Computed values

Compound	Symmetry	Case	Theory	Remark	Result	measured
Ti$_3$VSi$_8$	Amm2	under biaxial strain of -2.4% in the (001) plane	r2SCAN meta-GGA	-	unit-cell parameter a 6.942 Å; b-axis length 3.413 Å; unit-cell edge length c 13.58 Å; crystallographic density D$_x$ 4.327 g cm⁻³; average distance from each atom to its closest neighbor 2.431 Å; smallest first-neighbour distance of titanium 2.503 Å	-
Cu$_2$Ga$_2$S$_3$Se	C2	-	vdW-DF-C09	-	computed bandgap 0.8 eV	CuGaS1.5Se0.5 (alloy, I-42d): optical gap 2.14 eV (absorption)
SrTl	Pm$\bar{3}$m	in the unit cell of SrCd	PW91	-	density of states N(E) averaged over approximately E$_F$ ± 0.2 eV 0.591 states/eV per atom; mean Fermi velocity ⟨v$_F$⟩ 7.599 10⁵ m/s	-
Ga3AlP4	Cm	+2% biaxial strain in the (010) plane, other dimensions held	HSE06@PBE	-	computed direct band gap 2.364 eV	-
Ru$_2$Si	Pnma	-	DFT-LDA	-	density of states N(E) averaged over approximately E$_F$ ± 0.4 eV 0.776 states/eV per atom	-
CoCu3	P63/mmc	-	DFT-LDA	doubtful: it includes the strain energy of another functional's geometry	ΔH$_f$ 0.2 eV/atom	-
Nb4PtZn	C2/m	-	DFT (PBEsol)	-	volume per atom 17 Å³/atom	-
Ga$_5$BN$_4$As$_2$	P3m1	-	r²SCAN+rVV10	doubtful: it includes the strain energy of another functional's geometry	ΔH$_f$ -0.4 eV/atom	-
In$_4$PAsSb$_2$	P3m1	-2.25% (0001) biaxial strain, out-of-plane dimension fixed	HSE06 hybrid DFT	-	computed bandgap 0.0 eV	-
Ta$_4$NbCr$_3$C$_4$	Pm	-	SCAN	-	density of states N(E) averaged over approximately E$_F$ ± 0.4 eV 0.520 states/eV per atom	-
PHF$_2$	P2$_1$2$_1$2$_1$	under biaxial strain of +1% in the (001) plane	PET-MAD-S 1.6+D3(BJ) (machine-learned potential)	-	E(ε) − E(0) 0.194 meV per atom; mean biaxial stress (tension positive) 0.229 GPa	-
In$_3$AlO$_6$	R3	strained +3% in shear between [11$\bar{2}$0] and [0001]	DFT (PBE)	-	E(ε) − E(0) 2.216 meV per atom; shear stress τ 1.975 GPa	-
tetragonal germania	-	-	PET-MAD-S 1.6 (machine-learned potential)	-	volume per atom 9 Å³/atom	volume 9.20 Å³/atom (diffraction)
Al$_5$P$_4$As	Imm2	-	r2SCAN meta-GGA	doubtful	CBM effective mass 0.32 mₑ	-
InNaO	P4/mmm	-	DFT (PBE)	-	volume per atom 18 Å³/atom	-
RbAgO	I4/mmm	under biaxial strain of -1.5% in the (001) plane	MACE-MPA-0+D3(BJ) (machine-learned potential)	-	volume per atom 24 Å³/atom	unstrained RbAgO (I4/mmm): volume 23.74 Å³/atom (diffraction)
Pb$_2$CGe	Cm	under biaxial strain of -1% in the (100) plane	DFT (PBEsol)	-	volume per atom 23 Å³/atom	-
Zr$_4$S$_2$SeTe$_5$	Pm	-	HSE06 hybrid DFT	doubtful: the step to a band edge, which was taken from another method's bands, may not hold here	computed direct band gap 0.538 eV	-
Sn$_3$Pb$_3$Si$_2$	P3m1	-	PET-OMAD-S (machine-learned potential)	-	stiffness matrix element C44 12.78 GPa	-
Ti6IrAu	Pm-3	-	DFT (PBEsol)	-	ΔH$_f$ -0.5 eV/atom	-
rock salt barium selenide	-	under biaxial strain of +1.6% in the (001) plane	rev-vdW-DF2	-	E(ε) − E(0) 5.452 meV per atom; mean biaxial stress (tension positive) 1.433 GPa	-
NbSnBi	Cc	-	PET-OMat-S (machine-learned potential)	without LO-TO splitting	highest optical phonon frequency at Γ 204 cm-1	-
CsCl-type CsI	Pm-3m	-	DFT (PBEsol)	-	computed direct band gap 3.717 eV	band gap 6.2 eV
LaPdIn$_2$	Cmmm	-	DFT (PBEsol)	-	density of states N(E) averaged over approximately E$_F$ ± 0.2 eV 0.571 states/eV per atom	-
RuNbO$_4$	Cmmm	under biaxial strain of -2.4% in the (001) plane	r2SCAN meta-GGA	-	density of states N(E) averaged over approximately E$_F$ ± 0.2 eV 0.463 states/eV per atom; spin polarization around the Fermi energy -72.92 %; largest atomic spin magnetic moment 0.828 μB	-
Li$_3$Fe$_3$PtO$_8$	R$\bar{3}$m	-	r2SCAN meta-GGA	not the ground state	ΔH$_f$ -1.6 eV/atom	-
rutile titania	-	-	DFT (PBEsol)	-	volume per atom 10 Å³/atom	volume 10.39 Å³/atom (300 K, diffraction)
Fe$_7$Pt	Cmmm	-	PET-OMat-S (machine-learned potential)	without LO-TO splitting	highest optical phonon frequency at Γ 289 cm-1	-
In$_3$Al$_3$PSb$_5$	Pm	-	PET-OMAD-S (machine-learned potential)	-	bulk modulus 49 GPa	-
potassium bromide	Fm$\bar{3}$m	in the unit cell of KCl	HSE06@PBE	-	computed bandgap 6.0 eV	unstrained KBr (phase not stated): band gap 7.4 eV (from Wannier series limit, n=1 and 2 lines, optical exciton series)
wurtzite AlP	P63mc	+2% biaxial strain in the (0001) plane, other dimensions held	revPBE+D3(BJ)	-	static relative permittivity 10	unstrained AlP (zincblende, F-43m): static permittivity 9.8
Nb$_2$AsP	Imm2	under biaxial strain of +1.6% in the (001) plane	DFT (PBEsol)	-	E(ε) − E(0) 8.847 meV per atom; mean biaxial stress (tension positive) 5.573 GPa	-